Relaxed structures from a DFT study of interstitial Ru in WS2 (P63/mmc)

They can include metastable forms and reference structures, such as a clean host or a free molecule. Learned potentials proposed many of the starting structures, and made any amorphous part.

A periodic cell (RuS36W18, charge +1, atomic moments summing to 2.6 μB), relaxed in HSE06 with forces of up to 0.18 eV/Å left:
55
Lattice="9.5115 0 0 4.7557 8.2372 0 0 0 12.4942" pbc="T T T"
Ru 3.164 1.826 0.434
S 1.515 0.878 1.698
S 4.819 0.885 1.7
S 7.925 0.924 1.679
S 3.175 3.729 1.701
S 6.345 3.665 1.675
S 9.513 3.664 1.674
S 4.76 6.404 1.678
S 7.928 6.409 1.673
S 11.096 6.407 1.676
W 3.163 1.824 3.235
W 6.349 1.842 3.227
W 9.491 1.84 3.227
W 4.769 4.576 3.226
W 7.925 4.575 3.209
W 11.078 4.58 3.225
W 6.339 7.299 3.226
W 9.506 7.302 3.225
W 12.677 7.318 3.21
S 1.582 0.914 4.758
S 4.757 0.915 4.757
S 7.924 0.908 4.761
S 3.171 3.662 4.756
S 6.354 3.67 4.764
S 9.505 3.667 4.764
S 4.748 6.409 4.76
S 7.927 6.4 4.763
S 11.103 6.41 4.76
S 3.171 1.83 7.722
S 6.363 1.839 7.737
S 9.49 1.837 7.737
S 4.776 4.589 7.737
S 11.078 4.589 7.736
S 6.335 7.298 7.736
S 9.515 7.298 7.735
S 7.928 4.576 7.762
S 12.68 7.319 7.761
W 1.562 0.902 9.243
W 4.79 0.9 9.243
W 3.175 3.7 9.243
W 7.93 0.921 9.294
W 6.344 3.663 9.292
W 9.52 3.662 9.291
W 4.763 6.408 9.294
W 7.93 6.415 9.291
W 11.096 6.407 9.293
S 3.171 1.83 10.677
S 6.33 1.822 10.822
S 9.521 1.821 10.822
S 4.745 4.569 10.823
S 7.927 4.576 10.832
S 11.106 4.57 10.824
S 6.339 7.333 10.822
S 9.512 7.332 10.824
S 12.68 7.319 10.834

A periodic cell (RuS36W18, atomic moments summing to 1.7 μB), relaxed in HSE06 with forces of up to 0.14 eV/Å left:
55
Lattice="9.5115 0 0 4.7557 8.2372 0 0 0 12.4942" pbc="T T T"
Ru 3.071 1.82 0.459
S 1.477 0.837 1.659
S 4.796 0.921 1.653
S 7.919 0.923 1.666
S 3.208 3.719 1.666
S 6.351 3.671 1.666
S 9.524 3.653 1.664
S 4.761 6.402 1.674
S 7.924 6.414 1.666
S 11.102 6.414 1.66
W 3.157 1.83 3.216
W 6.345 1.844 3.21
W 9.492 1.821 3.217
W 4.774 4.579 3.223
W 7.936 4.575 3.199
W 11.097 4.578 3.2
W 6.332 7.298 3.231
W 9.507 7.315 3.202
W 12.677 7.321 3.203
S 1.588 0.916 4.748
S 4.754 0.92 4.734
S 3.174 3.663 4.742
S 9.52 3.667 4.742
S 7.946 6.402 4.749
S 11.099 6.411 4.739
S 7.919 0.91 4.753
S 6.367 3.668 4.752
S 4.745 6.409 4.761
S 3.176 1.831 7.737
S 6.362 1.837 7.749
S 4.776 4.587 7.747
S 11.077 4.585 7.748
S 6.339 7.303 7.749
S 9.512 7.3 7.749
S 9.496 1.836 7.752
S 7.928 4.575 7.774
S 12.68 7.319 7.77
W 1.577 0.909 9.263
W 4.785 0.905 9.263
W 7.932 0.921 9.305
W 3.177 3.692 9.258
W 6.344 3.662 9.304
W 9.52 3.66 9.304
W 4.765 6.408 9.302
W 7.929 6.415 9.303
W 11.094 6.405 9.302
S 3.188 1.84 10.739
S 6.331 1.82 10.835
S 9.528 1.818 10.837
S 4.743 4.569 10.833
S 7.925 4.575 10.844
S 11.108 4.568 10.835
S 6.34 7.338 10.835
S 9.512 7.331 10.836
S 12.679 7.317 10.841

A periodic cell (RuS36W18, charge -2), relaxed in HSE06 with forces of up to 0.12 eV/Å left:
55
Lattice="9.5115 0 0 4.7557 8.2372 0 0 0 12.4942" pbc="T T T"
Ru 3.159 1.819 0.515
S 1.482 0.861 1.582
S 4.848 0.879 1.586
S 3.183 3.754 1.585
S 7.924 0.926 1.662
S 6.34 3.662 1.657
S 9.517 3.66 1.655
S 4.758 6.402 1.661
S 7.928 6.414 1.654
S 11.101 6.408 1.663
W 3.162 1.824 3.162
W 6.345 1.838 3.212
W 9.494 1.835 3.211
W 4.762 4.575 3.21
W 7.926 4.577 3.195
W 11.089 4.573 3.205
W 6.336 7.304 3.209
W 9.506 7.312 3.205
W 12.68 7.321 3.197
S 1.604 0.926 4.718
S 4.732 0.927 4.717
S 3.17 3.634 4.718
S 6.352 3.669 4.746
S 9.506 3.666 4.741
S 4.75 6.409 4.748
S 7.927 6.404 4.739
S 11.102 6.41 4.742
S 7.923 0.909 4.75
S 3.171 1.832 7.749
S 6.355 1.841 7.759
S 9.497 1.838 7.758
S 4.773 4.58 7.762
S 7.93 4.576 7.784
S 11.082 4.581 7.762
S 6.339 7.304 7.756
S 9.511 7.307 7.759
S 12.682 7.321 7.778
W 1.58 0.91 9.276
W 4.767 0.912 9.279
W 7.929 0.923 9.313
W 3.173 3.674 9.283
W 6.344 3.661 9.315
W 9.522 3.657 9.317
W 4.766 6.407 9.312
W 7.928 6.419 9.314
W 11.095 6.406 9.309
S 3.163 1.827 10.835
S 6.322 1.821 10.85
S 4.742 4.566 10.849
S 11.112 4.568 10.849
S 9.512 7.34 10.848
S 9.531 1.815 10.851
S 7.929 4.577 10.857
S 6.34 7.343 10.851
S 12.681 7.32 10.851

A periodic cell (RuS36W18, charge -1, atomic moments summing to 0.8 μB), relaxed in HSE06:
55
Lattice="9.5115 0 0 4.7557 8.2372 0 0 0 12.4942" pbc="T T T"
Ru 3.147 1.82 0.484
S 1.511 0.877 1.611
S 4.808 0.898 1.622
S 7.928 0.923 1.649
S 3.18 3.718 1.619
S 6.335 3.66 1.648
S 4.76 6.406 1.648
S 7.929 6.417 1.65
S 11.103 6.409 1.649
S 9.522 3.66 1.651
W 3.164 1.824 3.205
W 6.345 1.827 3.194
W 9.495 1.828 3.202
W 4.752 4.58 3.193
W 7.923 4.574 3.18
W 11.093 4.579 3.198
W 6.33 7.309 3.198
W 9.514 7.314 3.196
W 12.682 7.321 3.187
S 1.585 0.915 4.727
S 4.756 0.914 4.725
S 7.923 0.909 4.737
S 3.17 3.659 4.726
S 6.349 3.667 4.725
S 9.505 3.669 4.727
S 4.749 6.409 4.735
S 7.93 6.401 4.725
S 11.107 6.413 4.732
S 3.173 1.835 7.754
S 6.359 1.844 7.756
S 9.499 1.841 7.759
S 4.775 4.586 7.758
S 7.93 4.579 7.781
S 11.083 4.586 7.758
S 6.341 7.308 7.757
S 9.514 7.305 7.756
S 12.684 7.324 7.777
W 1.577 0.912 9.277
W 4.777 0.911 9.273
W 7.931 0.928 9.31
W 3.176 3.686 9.278
W 6.346 3.665 9.312
W 9.523 3.663 9.313
W 4.767 6.409 9.31
W 7.931 6.42 9.312
W 11.097 6.409 9.306
S 3.176 1.832 10.792
S 6.328 1.824 10.846
S 9.527 1.821 10.848
S 4.745 4.572 10.847
S 11.11 4.574 10.846
S 6.34 7.34 10.848
S 9.516 7.338 10.844
S 12.683 7.324 10.849
S 7.929 4.58 10.855

A periodic cell (RuS36W18, charge +4), relaxed in HSE06 with forces of up to 0.15 eV/Å left:
55
Lattice="9.5115 0 0 4.7557 8.2372 0 0 0 12.4942" pbc="T T T"
Ru 3.151 1.841 0.47
S 1.55 0.894 1.714
S 4.778 0.888 1.703
S 7.924 0.922 1.671
S 3.159 3.706 1.725
S 6.353 3.666 1.671
S 9.52 3.67 1.675
S 4.761 6.402 1.676
S 7.936 6.404 1.673
S 11.098 6.411 1.673
W 6.343 1.841 3.208
W 9.494 1.84 3.214
W 4.768 4.57 3.216
W 7.93 4.572 3.209
W 11.075 4.585 3.233
W 6.344 7.297 3.221
W 9.505 7.3 3.225
W 12.676 7.319 3.209
W 3.16 1.826 3.263
S 7.923 0.912 4.743
S 4.749 6.405 4.746
S 1.567 0.907 4.76
S 4.772 0.912 4.757
S 3.175 3.676 4.766
S 6.358 3.663 4.751
S 9.504 3.661 4.761
S 7.924 6.403 4.761
S 11.105 6.415 4.757
S 6.355 1.833 7.744
S 9.495 1.831 7.747
S 4.769 4.587 7.749
S 11.08 4.58 7.746
S 6.33 7.308 7.747
S 9.518 7.301 7.738
S 3.168 1.829 7.755
S 7.925 4.577 7.765
S 12.679 7.321 7.764
W 4.791 0.896 9.245
W 3.179 3.702 9.247
W 1.565 0.904 9.253
W 7.931 0.925 9.285
W 6.35 3.662 9.28
W 9.518 3.657 9.28
W 4.76 6.411 9.285
W 7.934 6.421 9.278
W 11.1 6.408 9.28
S 3.184 1.823 10.71
S 6.334 1.821 10.814
S 9.509 1.824 10.818
S 4.753 4.574 10.813
S 7.928 4.576 10.812
S 11.098 4.572 10.812
S 6.337 7.328 10.81
S 9.516 7.325 10.811
S 12.676 7.322 10.819

A periodic cell (RuS36W18, charge +2, atomic moments summing to 1.7 μB), relaxed in HSE06 with forces of up to 0.11 eV/Å left:
55
Lattice="9.5115 0 0 4.7557 8.2372 0 0 0 12.4942" pbc="T T T"
Ru 3.166 1.831 0.439
S 1.535 0.888 1.699
S 4.802 0.893 1.698
S 7.927 0.922 1.659
S 3.174 3.715 1.698
S 6.342 3.662 1.655
S 9.515 3.663 1.656
S 4.76 6.406 1.657
S 7.929 6.41 1.655
S 11.099 6.409 1.653
W 3.163 1.824 3.228
W 6.348 1.836 3.201
W 9.492 1.835 3.203
W 4.765 4.578 3.2
W 7.922 4.573 3.185
W 11.078 4.583 3.202
W 6.336 7.301 3.202
W 9.509 7.302 3.202
W 12.678 7.318 3.189
S 1.572 0.908 4.747
S 4.765 0.909 4.745
S 7.923 0.908 4.738
S 3.17 3.675 4.743
S 6.352 3.668 4.74
S 9.505 3.669 4.741
S 4.748 6.408 4.738
S 7.929 6.399 4.741
S 11.104 6.412 4.74
S 3.171 1.83 7.745
S 6.361 1.838 7.755
S 9.493 1.836 7.756
S 4.774 4.587 7.755
S 7.927 4.576 7.778
S 11.079 4.587 7.754
S 6.336 7.3 7.755
S 9.514 7.297 7.753
S 12.68 7.319 7.774
W 1.561 0.902 9.268
W 4.792 0.898 9.266
W 7.93 0.921 9.309
W 3.174 3.702 9.268
W 6.345 3.664 9.31
W 9.519 3.662 9.309
W 4.763 6.408 9.309
W 7.931 6.415 9.309
W 11.097 6.407 9.309
S 3.173 1.83 10.691
S 6.335 1.822 10.839
S 9.514 1.822 10.839
S 4.748 4.575 10.841
S 7.927 4.577 10.848
S 11.101 4.575 10.844
S 6.336 7.327 10.839
S 9.512 7.326 10.842
S 12.679 7.319 10.849

A periodic cell (RuS36W18), relaxed in HSE06:
55
Lattice="9.5115 0 0 4.7557 8.2372 0 0 0 12.4942" pbc="T T T"
Ru 3.146 1.822 0.466
S 4.785 0.912 1.65
S 7.929 0.922 1.65
S 3.18 3.693 1.649
S 6.332 3.658 1.649
S 4.76 6.409 1.649
S 11.107 6.412 1.645
S 1.536 0.891 1.651
S 9.523 3.659 1.654
S 7.929 6.418 1.653
W 3.162 1.822 3.23
W 6.345 1.821 3.189
W 9.495 1.821 3.2
W 4.748 4.583 3.189
W 7.921 4.572 3.177
W 11.097 4.585 3.192
W 6.325 7.312 3.197
W 9.52 7.315 3.19
W 12.682 7.321 3.188
S 1.571 0.906 4.74
S 4.769 0.906 4.733
S 7.922 0.909 4.737
S 3.17 3.674 4.734
S 6.347 3.665 4.722
S 9.508 3.672 4.725
S 4.749 6.407 4.737
S 7.934 6.401 4.723
S 11.108 6.413 4.733
S 3.171 1.831 7.758
S 6.358 1.842 7.761
S 9.498 1.839 7.764
S 4.773 4.583 7.763
S 7.927 4.576 7.785
S 11.079 4.582 7.762
S 6.34 7.304 7.763
S 9.511 7.3 7.76
S 12.682 7.32 7.777
W 1.572 0.907 9.284
W 4.782 0.904 9.278
W 7.93 0.923 9.314
W 3.174 3.689 9.282
W 6.344 3.663 9.319
W 9.519 3.661 9.319
W 4.764 6.406 9.314
W 7.929 6.415 9.318
W 11.095 6.406 9.311
S 3.18 1.831 10.769
S 6.331 1.819 10.849
S 9.515 7.331 10.849
S 9.52 1.819 10.851
S 4.744 4.573 10.85
S 7.926 4.577 10.861
S 11.107 4.573 10.851
S 6.336 7.333 10.851
S 12.68 7.32 10.853

A periodic cell (RuS36W18, charge +1, atomic moments summing to 0.9 μB), relaxed in HSE06 with forces of up to 0.13 eV/Å left:
55
Lattice="9.5115 0 0 4.7557 8.2372 0 0 0 12.4942" pbc="T T T"
Ru 3.151 1.893 0.448
S 1.562 0.876 1.682
S 4.772 0.891 1.677
S 7.926 0.918 1.65
S 3.177 3.746 1.683
S 6.333 3.664 1.654
S 9.525 3.662 1.654
S 4.763 6.407 1.659
S 7.93 6.403 1.655
S 11.099 6.411 1.653
W 3.159 1.829 3.231
W 6.341 1.829 3.188
W 9.499 1.826 3.191
W 4.758 4.585 3.209
W 7.923 4.565 3.184
W 11.088 4.589 3.206
W 6.339 7.296 3.207
W 9.507 7.3 3.202
W 12.679 7.32 3.189
S 1.57 0.905 4.742
S 4.765 0.908 4.736
S 7.923 0.912 4.729
S 3.169 3.674 4.748
S 6.354 3.656 4.734
S 9.506 3.656 4.733
S 4.747 6.412 4.745
S 7.932 6.389 4.74
S 11.105 6.416 4.742
S 3.172 1.826 7.748
S 6.36 1.839 7.758
S 9.494 1.837 7.758
S 4.774 4.584 7.756
S 7.928 4.576 7.78
S 11.08 4.585 7.756
S 6.337 7.3 7.756
S 9.514 7.3 7.755
S 12.681 7.32 7.776
W 1.565 0.901 9.271
W 4.788 0.899 9.272
W 7.931 0.922 9.311
W 3.174 3.692 9.269
W 6.345 3.663 9.312
W 9.52 3.662 9.311
W 4.763 6.406 9.309
W 7.931 6.415 9.311
W 11.097 6.405 9.309
S 3.171 1.822 10.722
S 6.334 1.821 10.843
S 9.518 1.821 10.843
S 4.744 4.57 10.842
S 11.107 4.571 10.843
S 6.335 7.328 10.841
S 9.515 7.326 10.843
S 12.68 7.319 10.849
S 7.928 4.577 10.851

A periodic cell (RuS36W18, charge +2), relaxed in DD-RSH-CAM:
55
Lattice="9.5115 0 0 4.7557 8.2372 0 0 0 12.4942" pbc="T T T"
S 4.757 0.91 1.585
S 7.999 0.877 1.643
S 3.162 3.672 1.584
S 6.356 3.674 1.578
S 9.513 3.657 1.623
S 7.918 6.417 1.624
S 11.108 6.418 1.627
S 4.755 6.496 1.646
S 1.514 0.877 1.65
W 3.174 1.836 3.109
W 6.332 1.837 3.108
W 4.755 4.568 3.108
W 7.922 4.576 3.148
W 11.095 4.575 3.149
W 9.508 7.325 3.149
W 9.504 1.849 3.205
W 6.35 7.31 3.207
W 12.664 7.314 3.207
S 1.618 0.939 4.704
S 4.76 0.944 4.662
S 7.895 0.939 4.707
S 3.193 3.656 4.662
S 6.322 3.654 4.662
S 9.513 3.692 4.709
S 4.755 6.373 4.708
S 7.952 6.397 4.71
S 11.073 6.397 4.711
S 3.193 1.839 7.778
S 6.314 1.839 7.777
S 9.512 1.864 7.78
S 4.753 4.545 7.778
S 7.945 4.583 7.825
S 11.074 4.582 7.825
S 6.372 7.299 7.781
S 9.508 7.293 7.826
S 12.649 7.298 7.784
W 1.602 0.923 9.283
W 4.759 0.911 9.339
W 7.917 0.928 9.28
W 3.171 3.662 9.339
W 6.345 3.661 9.339
W 4.764 6.388 9.282
W 9.512 3.669 9.379
W 7.934 6.399 9.379
W 11.093 6.401 9.38
S 9.511 1.743 10.843
S 6.269 7.359 10.845
S 12.755 7.362 10.836
S 3.159 1.819 10.862
S 6.349 1.821 10.863
S 4.754 4.58 10.864
S 7.91 4.563 10.909
S 11.104 4.565 10.904
S 9.509 7.326 10.903
Ru 14.263 8.234 12.491

A periodic cell (RuS36W18, charge +1, atomic moments summing to 2.7 μB), relaxed in DD-RSH-CAM with forces of up to 0.27 eV/Å left:
55
Lattice="9.5115 0 0 4.7557 8.2372 0 0 0 12.4942" pbc="T T T"
Ru 3.164 1.826 0.426
S 1.515 0.877 1.703
S 4.82 0.885 1.705
S 7.925 0.924 1.68
S 3.175 3.73 1.706
S 6.345 3.665 1.676
S 9.513 3.664 1.675
S 4.76 6.404 1.679
S 7.929 6.409 1.675
S 11.095 6.407 1.677
W 3.163 1.824 3.24
W 6.349 1.842 3.227
W 9.491 1.84 3.228
W 4.769 4.577 3.227
W 7.925 4.575 3.21
W 11.077 4.58 3.226
W 6.339 7.299 3.227
W 9.506 7.301 3.226
W 12.676 7.318 3.211
S 1.581 0.913 4.758
S 4.758 0.915 4.758
S 7.924 0.908 4.761
S 3.171 3.663 4.757
S 6.355 3.67 4.764
S 9.505 3.667 4.763
S 4.748 6.409 4.76
S 7.927 6.4 4.763
S 11.102 6.41 4.76
S 3.171 1.83 7.721
S 6.364 1.839 7.737
S 9.489 1.837 7.737
S 4.776 4.59 7.737
S 11.077 4.589 7.736
S 6.335 7.298 7.736
S 9.515 7.297 7.735
S 7.928 4.576 7.763
S 12.68 7.319 7.762
W 1.561 0.901 9.241
W 4.791 0.9 9.241
W 3.175 3.701 9.241
W 7.93 0.921 9.294
W 6.344 3.663 9.292
W 9.52 3.662 9.291
W 4.763 6.408 9.294
W 7.931 6.415 9.29
W 11.096 6.407 9.293
S 3.17 1.83 10.668
S 6.33 1.821 10.821
S 9.521 1.821 10.82
S 4.745 4.569 10.821
S 7.927 4.576 10.831
S 11.106 4.57 10.823
S 6.339 7.333 10.821
S 9.512 7.332 10.822
S 12.68 7.319 10.833

A periodic cell (RuS36W18, atomic moments summing to 1.8 μB), relaxed in DD-RSH-CAM with forces of up to 0.18 eV/Å left:
55
Lattice="9.5115 0 0 4.7557 8.2372 0 0 0 12.4942" pbc="T T T"
Ru 3.068 1.819 0.454
S 1.476 0.837 1.659
S 4.796 0.921 1.654
S 7.919 0.923 1.667
S 3.208 3.718 1.667
S 6.351 3.672 1.667
S 9.524 3.654 1.664
S 4.761 6.402 1.675
S 7.924 6.414 1.667
S 11.102 6.414 1.659
W 3.157 1.829 3.219
W 6.345 1.843 3.209
W 9.492 1.821 3.216
W 4.774 4.58 3.223
W 7.936 4.575 3.199
W 11.097 4.578 3.199
W 6.332 7.298 3.231
W 9.508 7.315 3.201
W 12.677 7.321 3.203
S 1.588 0.916 4.747
S 4.754 0.919 4.733
S 3.174 3.664 4.741
S 9.52 3.667 4.741
S 7.946 6.402 4.748
S 11.099 6.41 4.738
S 7.92 0.91 4.752
S 6.367 3.668 4.751
S 4.746 6.409 4.76
S 3.176 1.831 7.738
S 6.362 1.837 7.75
S 4.776 4.587 7.748
S 11.076 4.585 7.75
S 9.496 1.836 7.753
S 7.928 4.575 7.775
S 6.339 7.303 7.751
S 9.512 7.3 7.75
S 12.68 7.319 7.772
W 1.577 0.909 9.263
W 4.786 0.905 9.262
W 7.932 0.922 9.305
W 3.177 3.693 9.258
W 6.344 3.662 9.304
W 9.52 3.66 9.305
W 4.765 6.408 9.303
W 7.929 6.415 9.304
W 11.095 6.405 9.302
S 3.189 1.841 10.734
S 6.331 1.82 10.835
S 9.527 1.818 10.837
S 4.743 4.57 10.832
S 7.925 4.575 10.845
S 11.108 4.568 10.835
S 6.34 7.338 10.835
S 9.513 7.331 10.836
S 12.679 7.317 10.842

A periodic cell (RuS36W18, charge -2), relaxed in DD-RSH-CAM with forces of up to 0.12 eV/Å left:
55
Lattice="9.5115 0 0 4.7557 8.2372 0 0 0 12.4942" pbc="T T T"
Ru 3.159 1.819 0.515
S 1.484 0.862 1.578
S 4.847 0.881 1.582
S 3.184 3.752 1.581
S 7.924 0.925 1.661
S 6.34 3.662 1.657
S 9.517 3.66 1.655
S 4.757 6.402 1.659
S 7.928 6.415 1.654
S 11.101 6.408 1.661
W 3.162 1.823 3.165
W 6.344 1.837 3.209
W 9.494 1.833 3.209
W 4.76 4.576 3.207
W 7.926 4.577 3.193
W 11.091 4.573 3.202
W 6.334 7.305 3.206
W 9.508 7.313 3.202
W 12.68 7.32 3.195
S 1.604 0.926 4.715
S 4.732 0.927 4.714
S 7.923 0.909 4.748
S 3.17 3.634 4.715
S 6.352 3.669 4.742
S 9.507 3.666 4.737
S 4.75 6.409 4.745
S 7.927 6.405 4.735
S 11.102 6.409 4.738
S 3.171 1.832 7.752
S 6.355 1.841 7.762
S 9.497 1.838 7.761
S 4.772 4.58 7.765
S 7.93 4.576 7.787
S 11.082 4.581 7.765
S 6.34 7.304 7.759
S 9.511 7.307 7.762
S 12.682 7.321 7.781
W 1.58 0.911 9.278
W 4.767 0.913 9.281
W 7.929 0.924 9.315
W 3.173 3.674 9.285
W 6.344 3.661 9.317
W 9.522 3.658 9.319
W 4.766 6.407 9.314
W 7.929 6.419 9.316
W 11.095 6.407 9.311
S 3.163 1.827 10.835
S 9.512 7.34 10.849
S 6.322 1.821 10.851
S 9.531 1.815 10.853
S 4.742 4.566 10.851
S 7.929 4.577 10.859
S 11.112 4.568 10.851
S 6.341 7.343 10.852
S 12.681 7.32 10.853

A periodic cell (RuS36W18, charge -1, atomic moments summing to 0.9 μB), relaxed in DD-RSH-CAM:
55
Lattice="9.5115 0 0 4.7557 8.2372 0 0 0 12.4942" pbc="T T T"
Ru 3.147 1.82 0.485
S 1.511 0.877 1.607
S 4.808 0.899 1.62
S 7.928 0.923 1.648
S 3.18 3.717 1.616
S 6.336 3.66 1.647
S 4.759 6.407 1.646
S 7.93 6.418 1.649
S 11.104 6.41 1.648
S 9.522 3.661 1.651
W 3.164 1.824 3.208
W 6.344 1.826 3.191
W 9.496 1.827 3.2
W 4.751 4.58 3.191
W 7.923 4.574 3.179
W 11.093 4.58 3.197
W 6.33 7.31 3.196
W 9.514 7.313 3.195
W 12.681 7.321 3.185
S 1.584 0.915 4.724
S 4.757 0.914 4.722
S 7.923 0.909 4.734
S 3.171 3.66 4.724
S 6.349 3.666 4.722
S 9.505 3.669 4.724
S 4.749 6.409 4.733
S 7.929 6.402 4.722
S 11.107 6.413 4.73
S 3.173 1.835 7.756
S 6.36 1.844 7.759
S 9.5 1.84 7.762
S 4.775 4.586 7.761
S 7.93 4.579 7.783
S 11.082 4.586 7.761
S 6.341 7.308 7.76
S 9.514 7.305 7.759
S 12.684 7.324 7.78
W 1.577 0.912 9.279
W 4.778 0.911 9.275
W 7.931 0.928 9.312
W 3.177 3.686 9.28
W 6.346 3.665 9.314
W 9.523 3.663 9.315
W 4.768 6.409 9.312
W 7.931 6.42 9.313
W 11.097 6.409 9.308
S 3.177 1.832 10.791
S 6.328 1.824 10.848
S 9.526 1.821 10.85
S 4.745 4.572 10.849
S 11.11 4.574 10.847
S 6.34 7.34 10.849
S 9.516 7.337 10.845
S 12.683 7.324 10.85
S 7.929 4.58 10.856

A periodic cell (RuS36W18, charge +4), relaxed in DD-RSH-CAM with forces of up to 0.11 eV/Å left:
55
Lattice="9.5115 0 0 4.7557 8.2372 0 0 0 12.4942" pbc="T T T"
Ru 3.151 1.843 0.473
S 1.552 0.893 1.707
S 4.775 0.885 1.698
S 7.925 0.924 1.666
S 3.156 3.707 1.724
S 6.355 3.667 1.664
S 9.519 3.673 1.667
S 4.763 6.403 1.672
S 7.937 6.402 1.666
S 11.097 6.412 1.669
W 6.34 1.842 3.199
W 9.499 1.844 3.206
W 4.769 4.569 3.208
W 7.929 4.572 3.204
W 11.072 4.583 3.229
W 6.351 7.296 3.216
W 9.501 7.298 3.221
W 12.677 7.32 3.202
W 3.159 1.826 3.264
S 7.924 0.915 4.735
S 6.358 3.662 4.746
S 4.75 6.405 4.739
S 1.567 0.906 4.755
S 4.772 0.912 4.753
S 3.175 3.677 4.762
S 9.502 3.66 4.759
S 7.924 6.402 4.76
S 11.104 6.415 4.751
S 6.354 1.832 7.749
S 9.518 7.301 7.742
S 3.168 1.828 7.76
S 9.495 1.83 7.752
S 4.77 4.587 7.755
S 7.925 4.577 7.77
S 11.08 4.58 7.751
S 6.33 7.308 7.752
S 12.679 7.321 7.767
W 1.565 0.905 9.26
W 4.79 0.895 9.252
W 7.931 0.925 9.29
W 3.179 3.703 9.253
W 6.351 3.66 9.286
W 9.518 3.656 9.286
W 4.759 6.412 9.29
W 7.935 6.422 9.283
W 11.101 6.409 9.285
S 3.185 1.823 10.715
S 6.334 1.82 10.82
S 9.508 1.824 10.825
S 4.754 4.575 10.818
S 7.929 4.576 10.817
S 11.097 4.572 10.818
S 6.336 7.328 10.815
S 9.516 7.325 10.817
S 12.676 7.323 10.825
